Simulation summary

GGA-PBE predicts that zinc-blende MgSe (F-43m, No. 216) has a computed smallest valence-to-conduction band gap at the same k-point of 2.482 eV. In the lab, MgSe (F-43m) shows a band gap of 4.05 eV (zinc blende, 300 K).
GGA-PBEsol gives ordered SnZr0.5Ti0.5O3 (P4mm, No. 99) (external pressure of 2 GPa) a computed smallest valence-to-conduction band gap at the same k-point of 2.198 eV.
r²SCAN predicts that Ga3AlIn2N6 (P31m, No. 157) ([1-100] axis strained uniaxially by -3%) has a computed smallest valence-to-conduction band gap at the same k-point of 1.560 eV.
PBE+D3(BJ) gives cubic perovskite CsSnF3 a computed smallest valence-to-conduction band gap at the same k-point of 1.501 eV.
GW (G₀W₀@PBE) predicts that ordered Ca0.5Sr0.5F2 (R-3m, No. 166) has a computed smallest valence-to-conduction band gap at the same k-point of 10.45 eV.
HSE06@PBE predicts that Al2CS (R3m, No. 160) ([1-100] axis strained uniaxially by -0.5%) has a computed smallest valence-to-conduction band gap at the same k-point of 2.759 eV.
GGA-PBE predicts that CSiO4 (R-3m, No. 166) has a computed smallest valence-to-conduction band gap at the same k-point of 5.612 eV.
mBJ gives TiSi4C5 (R3m, No. 160) a computed smallest valence-to-conduction band gap at the same k-point of 1.802 eV.
GGA-PBE gives rh-In2O3 a computed smallest valence-to-conduction band gap at the same k-point of 1.276 eV. In the lab, In2O3 (bixbyite, Ia-3) shows a band gap of 2.9 eV (direct).
GGA-PBE gives Pb3ZrSn2O9 (P4/mmm, No. 123) (same cell size and shape as Pb3ZrTi2O9) a computed smallest valence-to-conduction band gap at the same k-point of 2.582 eV.
HSE gives ZnGaS2Cl (P2/m, No. 10) (external pressure of 4.5 GPa) a computed smallest valence-to-conduction band gap at the same k-point of 2.111 eV.
revPBE+D3(BJ) predicts that cotunnite SrF2 (applied [001]–[010] shear of +2.4%) has a computed smallest valence-to-conduction band gap at the same k-point of 7.209 eV.
HSE gives B4N3P (P-6m2, No. 187) a computed smallest valence-to-conduction band gap at the same k-point of 0.380 eV.
GW (G₀W₀@PBE) gives rock-salt CsCl (Fm-3m, No. 225) (external pressure of 2 GPa) a computed smallest valence-to-conduction band gap at the same k-point of 7.747 eV. In the lab, CsCl (Pm-3m) at ambient pressure shows a band gap of 8.3 eV.
LDA predicts that a freestanding sheet of ordered Hf0.5Zr0.5NBr has a computed smallest valence-to-conduction band gap at the same k-point of 2.118 eV.
HSE06@PBE gives SiAs2O7 (P63/m) a computed smallest valence-to-conduction band gap at the same k-point of 4.833 eV.
GGA-PBE gives TaVO5 (P2/m) (on the lattice of TaNbO5) (remark: doubtful: the gap is so narrow that the bands may be crossed or inverted) a computed smallest valence-to-conduction band gap at the same k-point of 0.380 eV.
GW (G₀W₀@PBE) gives AlN (Fm-3m, No. 225) ((111) plane strained biaxially by +1.6%) a computed smallest valence-to-conduction band gap at the same k-point of 6.644 eV. As measured, AlN (F-43m) has a smallest direct gap of 5.93 eV (film, spectroscopic ellipsometry).
GGA-PBEsol predicts that wurtzite CdS ((0001) plane strained biaxially by +0.75%) has a computed smallest valence-to-conduction band gap at the same k-point of 0.963 eV. As measured, unstrained CdS (greenockite, P63mc) has a band gap of 2.4 eV.
GGA-PBEsol gives TiSnGe2O8 (Cmmm, No. 65) a computed smallest valence-to-conduction band gap at the same k-point of 1.906 eV.
PBE0 gives GaAl5P6 (Pmm2, No. 25) a computed smallest valence-to-conduction band gap at the same k-point of 2.957 eV.
GGA-PBE predicts that Ba2LaNbS6 (C2/m, No. 12) ((001) plane strained biaxially by +0.8%) has a computed smallest valence-to-conduction band gap at the same k-point of 0.773 eV.
PBE0 gives ordered Hf0.25Ti0.75O2 (Cm, No. 8) a computed smallest valence-to-conduction band gap at the same k-point of 4.918 eV.
HSE06@PBE predicts that ordered CdS0.1Se0.9 (Cm, No. 8) (applied [010]–[100] shear of +4.5%) has a computed smallest valence-to-conduction band gap at the same k-point of 1.322 eV.
PBE0@PBE gives Sr2ZrSnO6 (I4/m, No. 87) ((001) plane strained biaxially by +1.5%) a computed smallest valence-to-conduction band gap at the same k-point of 6.610 eV.
HSE06@PBE predicts that LiSbTe2 (R3m, No. 160) has a computed smallest valence-to-conduction band gap at the same k-point of 0.936 eV.
RPBE gives ordered Li0.5Na0.5CoO2 (C2/m, No. 12) a computed smallest valence-to-conduction band gap at the same k-point of 0.833 eV.
GGA-PBE predicts that a freestanding sheet of ordered MoS1.5Se0.5 (remark: doubtful: the gap is so narrow that the bands may be crossed or inverted) has a computed smallest valence-to-conduction band gap at the same k-point of 0.036 eV.
GW (G₀W₀@LDA) gives Al3SbAs2 (P3m1, No. 156) (applied [11-20]–[1-100] shear of +2.25%) a computed smallest valence-to-conduction band gap at the same k-point of 0.880 eV.
HSE gives Sc2Ga2Al3N7 (Cm, No. 8) a computed smallest valence-to-conduction band gap at the same k-point of 3.865 eV.
HSE06@PBE gives ZrO2 (P42/nmc) (+1.5% uniaxial strain along [001]) a computed smallest valence-to-conduction band gap at the same k-point of 6.221 eV. In the lab, ZrO2 (tetragonal, P42/nmc) shows a smallest direct gap of 5.87 eV (film, nanostructure, 5 nm layers in Al2O3 nanolaminate, Al2O3 absorption subtracted, optical transmission and reflection).
GW (G₀W₀@PBE) predicts that matlockite-type BaFBr has a computed smallest valence-to-conduction band gap at the same k-point of 7.288 eV. When BaFBr (P4/nmm) is measured, the optical gap is 7.6 eV (excitation spectrum threshold).